Calculated properties

DFT (PBEsol) gives Zn4TeS3 (P-43m) (remark: doubtful) a low-frequency dielectric constant of 10.1. DFT (PBE) predicts that half-Heusler VCoSn (remark: doubtful) has a low-frequency dielectric constant of 50.1. Experimentally, ScN (Fm-3m) has a static permittivity of 29.5 (film, spectroscopic ellipsometry). DFT (PBE) gives zincblende ScN a low-frequency dielectric constant of 13.4. DFT (PBEsol) predicts that ScAlO3 (R3c) has a low-frequency dielectric constant of 15.4. DFT (PBEsol) gives MgZnCdO3 (Cm) (remark: doubtful) a low-frequency dielectric constant of 9.7. DFT (PBE) predicts that ordered Mg0.5Zn0.5Te (P-4m2) has a low-frequency dielectric constant of 10.0. DFT (PBE) gives ordered BaZr0.5Ti0.5O3 (P4mm) a low-frequency dielectric constant of 72.0. DFT (r2SCAN) predicts that CuAu-ordered Al0.5Ga0.5N has a low-frequency dielectric constant of 8.9. DFT (PBE) predicts that B3P2N (Cmc21) has a low-frequency dielectric constant of 9.3. As measured, ZrTiO4 (disordered (high-temperature form), Pbcn) has a static permittivity of 43.8 (ceramic, at 8.2 GHz, 96% dense, quenched, cation-disordered). DFT (PBEsol) predicts that ZrTiO4 (I41/a) has a low-frequency dielectric constant of 33.3. DFT (PBEsol) gives ordered ScAl0.5Ga0.5O3 (R3) a low-frequency dielectric constant of 16.4. DFT (r2SCAN) gives chalcopyrite MgSiAs2 (I-42d) a low-frequency dielectric constant of 10.8. DFT (PBEsol) gives K2PdH4 (I4/mmm) a low-frequency dielectric constant of 5.9. DFT (PBE) gives ordered MgTe0.25Se0.75 (P-43m) a low-frequency dielectric constant of 7.5. DFT (PBE) gives ordered Cs1.5Rb0.5PtCl6 (P-4m2) a low-frequency dielectric constant of 6.5. DFT (PBE) gives ordered AlP0.25As0.75 (Cm) a low-frequency dielectric constant of 11.3.